DFT results

| formula | space group | system | theory | remark | volume [Å³/atom] | measured |
|---|---|---|---|---|---|---|
| Fe14CoCd | #65 | - | PBEsol | - | 11 | - |
| ilmenite-type CaSnO3 | - | - | PET-OMat-S (machine-learned potential) | - | 14 | volume = 13.29 Å³/atom (diffraction) |
| Ca2MgMoO6 | #12 | - | PBEsol | - | 11 | - |
| WNi3 | #194 | +3.6% (11-20) biaxial strain | PET-OMat-S (machine-learned potential) | - | 12 | - |
| SnSi2 | #74 | - | GFN1-xTB (tight binding) | - | 19 | - |
| MgMnPd6 | #107 | - | PET-OMat-S (machine-learned potential) | - | 15 | - |
| ordered TiRu2Sn0.25Ge0.75 | #221 | - | PBEsol | - | 14 | - |
| Zn4Bi2O | I4/mmm | - | PBEsol | - | 19 | - |
| Bi6Se5 | #12 | - | PBEsol | - | 28 | - |
| TiNi7 | #187 | - | HSE06 | doubtful | 11 | - |
| ordered Cd0.6Hg0.4S | #44 | - | BEEF-vdW | - | 27 | - |
| Na2TaVS4 | #187 | - | HSE06 | - | 17 | - |